- Cu2GeS2Te2Zn in P1: HSE length of lattice vector a 5.667 Å, cell parameter along the b axis 5.673 Å, c-axis lattice parameter 6.914 Å, ρ 5.309 g/cm3, nearest-neighbor distance averaged over all atoms 2.379 Å, Te–neighbour distance averaged over the 4 closest atoms 2.612 Å
- AuCdRbS2 in Pcca: r²SCAN length of lattice vector a 13.92 Å, cell parameter along the b axis 5.667 Å, c-axis lattice parameter 7.029 Å, ρ 5.500 g/cm3, nearest-neighbor distance averaged over all atoms 2.591 Å, minimum interatomic distance 2.315 Å [experiment: a = 13.93, b = 5.757, c = 6.742 Å (diffraction, on the paper's own axes)]
- AuCu6Sn5 in P-6m2: r²SCAN length of lattice vector a 4.092 Å, c-axis lattice parameter 15.06 Å
- TiGeTe4 in Cmc21, P substituting for Te (site 4 of 4), 1 in 24: r²SCAN+D3(BJ) length of lattice vector a 3.851 Å, cell parameter along the b axis 16.01 Å, c-axis lattice parameter 10.84 Å, mean distance between the dopant and its 3 nearest neighbours 2.485 Å, volume change per atom -1.303 %
- ScRu2Ga2 in P4/mbm, Cd substituting for Ga, 1 in 12: r²SCAN length of lattice vector a 7.092 Å, c-axis lattice parameter 3.049 Å, mean distance between the dopant and its 11 nearest neighbours 2.781 Å, volume change per atom 1.385 %
- In2O7Si2 in C2/m, substitutional Ta on the In site, 1 in 6: r²SCAN length of lattice vector a 6.871 Å, cell parameter along the b axis 8.658 Å, c-axis lattice parameter 4.677 Å, mean distance between the dopant and its 6 nearest neighbours 2.005 Å, volume change per atom 2.543 %
- CTaTiZn, (11-20) film, about 9 Å thick (on the ordered crystal's own axes): GGA-PBEsol length of lattice vector a 5.300 Å, cell parameter along the b axis 7.003 Å, nearest-neighbor distance averaged over all atoms 2.165 Å, z_max − z_min of the atomic positions 7.670 Å
- Ti in P6/mmm, Zr substituting for Ti (14-fold site), 1 in 36: r²SCAN length of lattice vector a 4.583 Å, c-axis lattice parameter 2.838 Å, mean distance between the dopant and its 14 nearest neighbours 3.014 Å, volume change per atom 1.171 %
- Pd5SbTi in P4/mmm: r²SCAN length of lattice vector a 3.958 Å, c-axis lattice parameter 7.471 Å
- spinel ZnGa2O4 in Fd-3m, P substituting for O, 1 in 16: r²SCAN length of lattice vector a 8.465 Å, mean distance between the dopant and its 4 nearest neighbours 2.278 Å, volume change per atom 5.004 %
- FeGa in R-3m, Cr substituting for Fe (site 2 of 3), 1 in 13: GGA-PBEsol (remark: doubtful) length of lattice vector a 12.23 Å, c-axis lattice parameter 7.606 Å, mean distance between the dopant and its 12 nearest neighbours 2.545 Å, volume change per atom 0.177 %
- Ag2Au3Sr in P6/mmm: r²SCAN length of lattice vector a 5.662 Å, c-axis lattice parameter 4.607 Å
- As3In4N in P-4m2: r²SCAN length of lattice vector a 4.138 Å, c-axis lattice parameter 11.51 Å
- MgV2O4 in I41/amd, Cd substituting for V, 1 in 8: r²SCAN length of lattice vector a 5.965 Å, c-axis lattice parameter 8.546 Å, mean distance between the dopant and its 6 nearest neighbours 2.248 Å, volume change per atom 3.419 %
- beta-BiO4Ta, substitutional Ge on the Bi site (site 2 of 2), 1 in 4: HSE length of lattice vector a 5.516 Å, cell parameter along the b axis 7.676 Å, c-axis lattice parameter 7.876 Å, mean distance between the dopant and its 7 nearest neighbours 2.433 Å, volume change per atom -0.456 %
- As3Ca5 in P6_3/mcm, substitutional Si on the As site, 8.33% Si: r²SCAN length of lattice vector a 8.537 Å, c-axis lattice parameter 6.770 Å, mean distance between the dopant and its 7 nearest neighbours 3.056 Å, volume change per atom 0.437 %
- CdS2Te2Zn3 in Cm, substitutional Cu on the Zn site (site 6 of 6), 1 in 12: r²SCAN length of lattice vector a 28.46 Å, cell parameter along the b axis 4.051 Å, c-axis lattice parameter 7.191 Å, mean distance between the dopant and its 4 nearest neighbours 2.476 Å, volume change per atom -1.292 %
- LaMgSr4 in Amm2: r²SCAN length of lattice vector a 6.343 Å, cell parameter along the b axis 12.72 Å, c-axis lattice parameter 6.799 Å, ρ 3.109 g/cm3, nearest-neighbor distance averaged over all atoms 3.729 Å, Mg–neighbour distance averaged over the 12 closest atoms 3.971 Å
- GdNbO4 in C2/c, substitutional Br on the O site (3-fold site), 1 in 16: GGA-PBEsol length of lattice vector a 7.218 Å, cell parameter along the b axis 11.35 Å, c-axis lattice parameter 5.182 Å, d_avg (doped site to nearest atom) 2.520 Å, volume change per atom 6.350 %
- L10 CoPt in P4/mmm, Ca substituting for Pt, 1 in 16: GGA-PBEsol length of lattice vector a 2.677 Å, c-axis lattice parameter 3.674 Å, mean distance between the dopant and its 12 nearest neighbours 2.736 Å, volume change per atom 1.649 %
- F8Ga2Ti in C2/m, substitutional Ge on the Ga site, 1 in 6: r²SCAN length of lattice vector a 8.348 Å, cell parameter along the b axis 6.807 Å, c-axis lattice parameter 5.104 Å, mean distance between the dopant and its 5 nearest neighbours 1.941 Å, volume change per atom -0.741 %
- KP2BiS6 in P21: HSE length of lattice vector a 6.711 Å, cell parameter along the b axis 7.709 Å, c-axis lattice parameter 10.03 Å
- Ta2Nb4C3N3 in P-3m1, S substituting for N (next to 6 Ta), 1 in 12: r²SCAN length of lattice vector a 3.164 Å, c-axis lattice parameter 15.61 Å, mean distance between the dopant and its 6 nearest neighbours 2.498 Å, volume change per atom 2.045 %
- Y3Au4Ga2 in C2/m: r²SCAN length of lattice vector a 10.61 Å, cell parameter along the b axis 4.534 Å, c-axis lattice parameter 8.645 Å, ρ 10.52 g/cm3, nearest-neighbor distance averaged over all atoms 2.729 Å, interaxial angle β in the conventional cell 115.0 °
- 12R-Ba4CeMn3O12: GGA-PBEsol (remark: not the ground state) length of lattice vector a 5.750 Å, c-axis lattice parameter 28.68 Å [experiment: a = 5.798, c = 28.607 Å (12R)]
- CeP12Ru4 in Im-3: GGA-PBEsol length of lattice vector a 8.007 Å [experiment: a = 8.042 Å (polycrystal, X-ray diffraction)]
- α-CsO4Re: r²SCAN length of lattice vector a 5.909 Å, c-axis lattice parameter 14.76 Å, ρ 4.936 g/cm3, nearest-neighbor distance averaged over all atoms 1.967 Å, minimum interatomic distance 1.741 Å [experiment: CsO4Re (orthorhombic H0_4, Pnma): density 4.99 g/cm³]
- In4GaAl2P7 in Imm2: r²SCAN length of lattice vector a 4.034 Å, cell parameter along the b axis 4.037 Å, c-axis lattice parameter 40.15 Å
- 211 MAX phase AlCV2, substitutional Cu on the vanadium site, 1 in 16: r²SCAN length of lattice vector a 2.886 Å, c-axis lattice parameter 13.13 Å, mean distance between the dopant and its 3 nearest neighbours 2.121 Å, volume change per atom 0.157 %
- Ba2ZnO3 in C2/c, Ge substituting for Zn, 1 in 4: r²SCAN length of lattice vector a 5.853 Å, cell parameter along the b axis 11.45 Å, c-axis lattice parameter 12.71 Å, mean distance between the dopant and its 4 nearest neighbours 2.130 Å, volume change per atom 1.826 %
- YNb2Pd9 in P4/mmm: r²SCAN length of lattice vector a 3.984 Å, c-axis lattice parameter 12.02 Å
- Cu3Ni2Pt in Cm: GGA-PBEsol length of lattice vector a 10.82 Å, cell parameter along the b axis 2.604 Å, c-axis lattice parameter 5.128 Å, ρ 11.90 g/cm3, nearest-neighbor distance averaged over all atoms 2.484 Å, interaxial angle β in the conventional cell 103.7 °